Computed values

| formula | space group | case | functional | remark | result | measured |
|---|---|---|---|---|---|---|
| In2Ga2NAs3 | Pm, monoclinic | biaxially strained by +0.5% in the (100) plane | DFT-PBEsol | - | volume 22.0 Å³ per atom | - |
| B2 TaRu | Pm-3m | - | optB88-vdW | - | density of states within about 0.2 eV of the Fermi level 1.581 states/eV per atom; mean Fermi velocity 3.418 10⁵ m/s | - |
| Al10P8SbAs | Pm, monoclinic | - | GFN1-xTB (tight binding) | - | volume 21.8 Å³ per atom | - |
| NaCuFeO2 | Pnma | - | PBE+U | - | energy of formation -1.32 eV per atom | - |
| Ti3PtSi4 | Pm | -1.6% biaxial strain in the (001) plane | DFT (LDA) | - | density of states within about 0.2 eV of the Fermi level 0.614 states/eV per atom | - |
| PbSi3C3Sn | P3m1, trigonal | - | WC | doubtful: it includes the strain energy of another functional's geometry | energy of formation 0.41 eV per atom | - |
| ScAlTa2O8 | Imm2, orthorhombic | - | SevenNet-0 (machine-learned potential) | without LO-TO splitting | top optical phonon 812 cm⁻¹ | - |
| NiAgIn2 | P2/m, monoclinic | - | MACE-MPA-0 (machine-learned potential) | - | shear modulus (Hill average) 30.50 GPa; Young's modulus (Hill average) 80.32 GPa; Poisson's ratio (Hill average) 0.317; longitudinal speed of sound in a polycrystal 3.758 km/s; transverse speed of sound in a polycrystal 1.946 km/s; elastic Debye temperature 237.2 K | - |
| Sc2GaAlO6 | R3 | - | SevenNet-0+D3(BJ) (machine-learned potential) | - | energy of formation -3.05 eV per atom | - |
| niobium nitride (NbN) | I41md, tetragonal | - | MACE-MPA-0 (machine-learned potential) | - | shear modulus (Hill average) 161.7 GPa; Young's modulus (Hill average) 421.2 GPa; elastic constant C11 646.2 GPa; elastic constant C12 225.6 GPa; elastic constant C13 218.8 GPa; elastic constant C33 578.2 GPa | NbN (hexagonal epsilon-NbN, P63/mmc): shear modulus = 200.5 GPa (ceramic, 300 K, ultrasonic interferometry); NbN (ε, hexagonal, P63/mmc): Young's modulus = 480 GPa |
| Li2CdGeSe4 | I-42m, tetragonal | - | DFT-PBE | - | bulk modulus 33 GPa | - |
| LuScNi4O8 | C2/m, monoclinic | - | PET-OMat-S (machine-learned potential) | - | volume 11.7 Å³ per atom | - |
| Sc2AlN3 | R3, rhombohedral | - | DFT-PBE | - | density 3.494 g/cm³; mean distance to the nearest neighbour 1.998 Å; lattice constant a 6.134 Å; lattice constant c 13.91 Å; mean distance from the Sc site to its 4 nearest neighbours 2.117 Å | - |
| InGaSb2 | P3m1 | +2% biaxial strain in the (0001) plane | DFT-PBEsol | - | lowest optical phonon at the zone centre (negative if imaginary) 32.60 cm⁻¹ | - |
| silver metasilicate (Ag2SiO3) | Cmcm, orthorhombic | - | HSE06@PBE | - | calculated smallest direct gap 2.327 eV | - |
| WMoSeTe3 | P3m1, trigonal | biaxially strained by +1% in the (0001) plane | rev-vdW-DF2 | - | volume 24.5 Å³ per atom | - |
| YSc2N3 | Immm | - | DFT-PBEsol | doubtful: it includes the strain energy of another functional's geometry | energy of formation -1.98 eV per atom | - |
| manganese orthotellurate (Mn3TeO6) | R-3, rhombohedral | - | TPSS | not the ground state; doubtful: the gap is so narrow that the bands may be crossed or inverted | calculated band gap 0.10 eV | band gap = 2.6 eV (powder, UV-vis diffuse reflectance) |
| B2 PdAl | Pm-3m | - | PET-OMat-S (machine-learned potential) | - | shear modulus (Hill average) 50.62 GPa; Young's modulus (Hill average) 136.4 GPa; elastic constant C11 183.6 GPa; elastic constant C12 130.9 GPa; elastic constant C44 78.29 GPa; Poisson's ratio (Hill average) 0.347 | - |
| ZrGeO4 | R-3m | - | HSE06@PBE | - | calculated smallest direct gap 6.285 eV | - |
| KLaSn2O6 | Amm2, orthorhombic | +2% biaxial strain parallel to (010), zero out-of-plane strain | DFT-PBE | - | mean distance to the nearest neighbour 2.224 Å; shortest distance from K to its first shell of neighbours 2.897 Å; longest distance from K to its first shell of neighbours 3.191 Å | - |
| sodium antimonate (NaSbO3) | Cmcm, orthorhombic | - | BLYP | - | mean electron mass 0.48 electron masses | - |
| HfTaN2 | Pmmn, orthorhombic | - | DFT-PBE | doubtful | density of states at the Fermi level 0.286 states/eV per atom | - |
| Al6P4AsSb | Cm, monoclinic | - | GFN1-xTB (tight binding) | - | shear modulus (Hill average) 32.42 GPa; Young's modulus (Hill average) 84.23 GPa; Poisson's ratio (Hill average) 0.299; Vickers hardness (empirical estimate) 4.895 GPa; longitudinal speed of sound in a polycrystal 6.089 km/s; transverse speed of sound in a polycrystal 3.260 km/s | - |